We ran PET-MAD, harmonic, on a structure that the potential relaxed and DFT didn't on K2NiF4-type strontium orthotitanate (remark: without LO-TO splitting) and found that its ω$_{max}$(Γ) is 564 1/cm. When it is measured, the highest zone-centre phonon is 578 cm⁻¹ (powder, Raman).